Calculated properties

Compound  Symmetry  Method  V/N [Å³ per atom]  experiment
clinopyroxene NaInGe2O6  -  HSE06 hybrid DFT  12.7  volume = 12.54 Å³/atom (293 K, diffraction)
Zn7NiHf8F48  R-3  PBE0  16.3  -
HgGaSbTe  Pmn2_1  HSE06 hybrid DFT  31.9  -
Ba3SrMg2Si4O14  Cm  r2SCAN meta-GGA  14.9  -
LiIrSn4  I4/mcm  r2SCAN meta-GGA  20.8  volume = 20.35 Å³/atom (diffraction)
LiPd3Si2  P21/m  r2SCAN meta-GGA  13.6  -
ZrNbN2  R-3m  r2SCAN meta-GGA  11.4  -
CuSi23O48  P1  r2SCAN meta-GGA  23.5  -
eta2-CuAl  -  GGA-PBEsol  13.6  volume = 14.03 Å³/atom (diffraction)
TiTe5  Cmcm  rev-vdW-DF2  31.5  -
Sc6GaSi2  Immm  r2SCAN meta-GGA  20.5  -
La2Ni4GeSb3  P-4m2  r2SCAN meta-GGA  19.4  -
CuGeAsSe  Pmn2_1  r2SCAN meta-GGA  21.8  -
SrMg11Pd  C2/m  r2SCAN meta-GGA  23.3  -
SnSi53  F-43m  HSE06 hybrid DFT  20.4  -
NiVO4  C2/m  r2SCAN meta-GGA  10.9  -